DFT results

Within r2SCAN, NbV2N3 (space group P-6, hexagonal) ((0001) biaxial strain, ε = +0.75%) is found to have an energy relative to the unstrained cell of 2.273 meV/atom and a mean in-plane stress, positive in tension of 5.086 GPa.
Within PET-OMAD-S (machine-learned potential), TaLi2AsO6 (space group R-3, rhombohedral) (remark: without LO-TO splitting) is found to have a highest zone-center phonon frequency of 861 cm⁻¹.
Ti2PbBaO6 (space group Pmm2, orthorhombic) was studied in revTPSS, where its theoretical band gap equals 2.05 eV.
Within AM05, a 2D sheet of MnRuCl6 (remark: doubtful) is found to have a net magnetic moment of 0.38 μB per atom.
Within BLYP, PdCo5 (space group R32, rhombohedral) is found to have a density of states within about 0.2 eV of the Fermi level of 0.881 states/eV per atom, a spin polarisation near the Fermi level of -68.57 % and a largest spin moment on one atom of 1.667 μB.
ZnGeCl6 (space group R-3) (on the lattice of ZnSnCl6) was studied in PBE (remark: without LO-TO splitting), where its highest zone-center phonon frequency equals 274 cm⁻¹.
Within LAK, half-Heusler LiMgN is found to have a theoretical smallest direct gap of 3.417 eV. Measurements on LiMgN (alloy, Fm-3m) find a band gap of 3.2 eV (photoacoustic spectroscopy).
ZrHfCl8 (space group P2, monoclinic) was studied in PBE+D3(BJ), where its volume equals 27.4 Å³ per atom.
Within PBEsol, PtNi3 (space group Pm-3m, cubic) (same cell size and shape as Ni3Fe) is found to have a density of states within about 0.2 eV of the Fermi level of 1.621 states/eV per atom, a spin polarisation near the Fermi level of -46.65 % and a largest spin moment on one atom of 0.490 μB.
In2Ag2SeTe3 (space group C2, monoclinic) was studied in PBE (remark: doubtful: it includes the strain energy of another functional's geometry), where its formation energy equals -0.30 eV per atom.
Within PBEsol, SnSi6C7 (space group R3m, rhombohedral) is found to have a volume of 11.1 Å³ per atom.
Ga2NAs (space group R3m) (+1.5% uniaxial strain along [1-100], other dimensions held) was studied in MACE-MPA-0 (machine-learned potential), where its energy relative to the unstrained cell equals 1.267 meV/atom and its uniaxial stress, positive in tension equals 1.573 GPa.